Calculated properties

Within SG4, In2AlP2As (space group I-4m2, no. 119) is found to have an energy of formation of -0.2 eV per atom.

Cd4SiGeO8 (space group F-43m) (on the lattice of Zn4SiGeO8) was studied in DD-r²SCANH, where its computed smallest direct gap equals 5.201 eV.

Within PET-OMat-S (machine-learned potential), Sc3ZrCu2 (space group P4/mmm) (+2.4% biaxial strain in the (001) plane, other dimensions held) is found to have an energy relative to the unstrained cell of 11.43 meV/atom and a mean in-plane stress, positive in tension of 3.767 GPa.

Ru2Al3 (space group I4/mmm, no. 139) (+3.38% shear strain between [100] and [001]) was studied in r²SCAN+rVV10, where its density of states within about 0.2 eV of the Fermi level equals 0.249 states/eV per atom.

Within PET-MAD-S 1.6 (machine-learned potential), Bi2Se3 (bismuth selenide) (space group P21/m, no. 11) (-3% biaxial strain in the (100) plane) is found to have a volume of 31 Å³ per atom. Experimentally, unstrained Bi2Se3 (R-3m) has a volume of 28.38 Å³/atom (diffraction).

BiSbS2Br2 (space group P-1) was studied in HSE06+D3(BJ), where its bulk modulus equals 26 GPa.

Within PET-OMat-S (machine-learned potential), SrMgAgSi2 (space group I-4m2, no. 119) is found to have a lowest optical phonon at the zone centre (negative if imaginary) of 96.55 cm⁻¹.

Within LDA, LiCd2GaS4 (space group I-42m, no. 121) (+3% biaxial strain in the (001) plane) is found to have a volume of 22 Å³ per atom.

Within optB88-vdW, Sr2SeI2 (space group P-3m1, no. 164) is found to have a bulk modulus of 19 GPa.

Within optB88-vdW, AgAuAl2 (space group P4mm) (remark: doubtful: it includes the strain energy of another functional's geometry) is found to have an energy of mixing from AuAl and AgAl in the P4/nmm structure of 12.09 meV/atom.

Zn2Cd2SSe2Te (space group Cm, no. 8) was studied in HSE06, where its energy of formation equals -0.7 eV per atom.

ZrFePt2 (space group C2/m, no. 12) was studied in r2SCAN, where its lattice constant a equals 5.613 Å, its lattice constant b equals 5.613 Å, its lattice constant c equals 3.977 Å, its density equals 14.24 g/cm³, its mean distance to the nearest neighbour equals 2.807 Å and its mean distance from Zr to its 12 nearest neighbours equals 2.809 Å.

HfZrAl (space group Pm, no. 6) was studied in PBEsol, where its density of states within about 0.4 eV of the Fermi level equals 0.805 states/eV per atom, its highest zone-centre vibration of the computed cell equals 325.3 cm⁻¹ and its energy of mixing from Zr2Al and Hf2Al in the P-62m structure equals 10.01 meV/atom.

Within r2SCAN, Y2SnTe4 (space group C2/m, no. 12) is found to have a lowest optical phonon at the zone centre (negative if imaginary) of 45.71 cm⁻¹.

Within r2SCAN, CaMg2Pd3 (space group P4/mmm) is found to have a computed band gap of 0.0 eV.

V4Se3S5 (space group Cm, no. 8) was studied in PBEsol+DMFT, where its largest lasting moment of a d shell in the paramagnet equals 0.585 μB, its largest instantaneous moment of a d shell equals 1.885 μB and its mass enhancement of the quasiparticles equals 1.511.

Within PBEsol, Zr2FeHg (space group P4/mmm) (remark: without LO-TO splitting) is found to have a top optical phonon of 213 cm⁻¹.

ZrTiAl6 (space group P-6m2, no. 187) was studied in PET-OMat-S (machine-learned potential), where its energy of formation equals -0.4 eV per atom.

Ti4AgAl5 (space group P4/mmm) (on the lattice of Ni4AgAl5) was studied in PBEsol, where its density of states within about 0.2 eV of the Fermi level equals 0.616 states/eV per atom.

Mg4STe3 (space group Cm, no. 8) was studied in r2SCAN, where its lowest optical phonon at the zone centre (negative if imaginary) equals 45.23 cm⁻¹.

In3Ga2P2Sb3 (space group C2, no. 5) (+1.6% biaxial strain in the (010) plane, other dimensions held) was studied in MACE-MPA-0 (machine-learned potential) (remark: without LO-TO splitting), where its top optical phonon equals 306 cm⁻¹.

Within GLLB-SC, Ag2CdGeS4 (space group I-42m, no. 121) is found to have a computed band gap of 1.6 eV. In the lab, Ag2CdGeS4 (Pna21) shows an optical gap of 2.32 eV (at an unstated temperature, by diffuse reflectance spectroscopy).

Within MACE-MPA-0 (machine-learned potential), β-NaFeO2-type magnesium silicon nitride is found to have a volume of 11 Å³ per atom.

TiZrCu (space group I4mm, no. 107) was studied in PBEsol, where its energy of formation equals -0.1 eV per atom.